Simulation summary

In8TeSSe6 (space group Cm, No. 8), +1.6% biaxial strain parallel to (100), zero out-of-plane strain / r2SCAN+D3(BJ) / calculated E_g 0.61 eV
InAgTi2O6 (space group I-42m, No. 121) / MACE-MPA-0 (machine-learned potential) / formation energy from the elements -2.21 eV atom⁻¹
cubic PbTiO3 (space group Pm-3m) / DFT (r2SCAN) / harmonic mean of the directional hole effective masses 0.452 m_0
L11 PtCu (space group R-3m) / DFT (r2SCAN) (remark: doubtful) / DOS near E_F (about ±0.2 eV) 0.397 states/eV per atom
MnCr2O4 (manganese chromite) (space group F-43m, No. 216), biaxially strained by -2% in the (001) plane / PBEsol+U / magnetic moment per atom 0.86 μB per atom; vs lab value: unstrained MnCr2O4 (spinel, Fd-3m): saturation moment per atom 0.171 μB
Te2MoO9 (space group Cmmm) / HSE06@PBE / calculated lowest direct bandgap 2.578 eV
In3GaTe4 (space group I422, No. 97), biaxially strained by -1.5% in the (110) plane / DFT (r2SCAN) / E_strained − E_unstrained 2.812 meV per atom / average in-plane normal stress (+ tensile, − compressive) -0.928 GPa
CdPbSTe (space group R3m, No. 160), at the lattice parameters of CdHgSTe / TPSS / harmonic mean of the directional hole effective masses 0.726 m_0
GeHf2N4 (space group Pm, No. 6) / DFT-PBEsol / volume 14.7 Å³ per atom
NbPtSe2Te2 (space group P2/m, No. 10) / PBE+D3(BJ) / volume 23.3 Å³ per atom
AlNbO4 (aluminum niobate) (space group P-4m2, No. 115) / MACE-MPA-0 (machine-learned potential) (remark: without LO-TO splitting) / top zone-centre optical mode 690 1/cm
In5P3As2 (space group I-4m2, No. 119) / PET-OMAD-S+D3(BJ) (machine-learned potential) / incompressibility 65 GPa
hcp cobalt / optB88-vdW / minimum optical phonon frequency ω_min at the Γ point (imaginary modes negative) 151.2 1/cm
Fe6SnGeC2 (space group P4/mmm) / DFT-PBEsol / DOS near E_F (about ±0.2 eV) 0.867 states/eV per atom
Ge7Si (space group P3m1, No. 156) / DFT (r2SCAN) / G_VRH 57.57 GPa / Young's modulus (Voigt–Reuss–Hill average) 137.5 GPa / second-order elastic constant C11 159.1 GPa / second-order elastic constant C12 40.24 GPa / second-order elastic constant C13 24.77 GPa
Nb4O5S5 (space group P-1, No. 2) / DFT-PBEsol / formation energy from the elements -1.54 eV atom⁻¹
InAlN2 (space group P3m1, No. 156) / DFT-PBEsol / electron band mass 0.14 m_0
Na2O (sodium oxide) (space group Pn-3m, No. 224) / RPBE / volume 22.5 Å³ per atom; vs lab value: Na2O (Fm-3m): volume 14.25 Å³/atom (diffraction)
GeS, sheet, +1.2% biaxial strain in its plane / DFT-PBEsol / mean distance to the closest neighbouring atom 2.372 Å / separation of the outermost nuclei along the surface normal 2.412 Å / minimum distance from S to its nearest neighbors 2.372 Å / maximum first-shell S–neighbour separation r_max 2.519 Å
YBi2O4Cl (space group P4/mmm) / DFT-PBE / θ_D^el 276.0 K
ZnHgSeTe (space group R3m, No. 160) / DFT-PBEsol / volume 28.3 Å³ per atom
SrFeCu9P4 (space group C2/m, No. 12) / DFT-PBE / formation energy from the elements -0.25 eV atom⁻¹
Pb2ZrSnO6 (space group Amm2, No. 38) / DFT (LDA) (remark: doubtful: it includes the strain energy of another functional's geometry) / formation energy from the elements -2.13 eV atom⁻¹
Cu2InAlO4 (space group P-3m1, No. 164) / DFT-PBEsol / electron band mass 0.54 m_0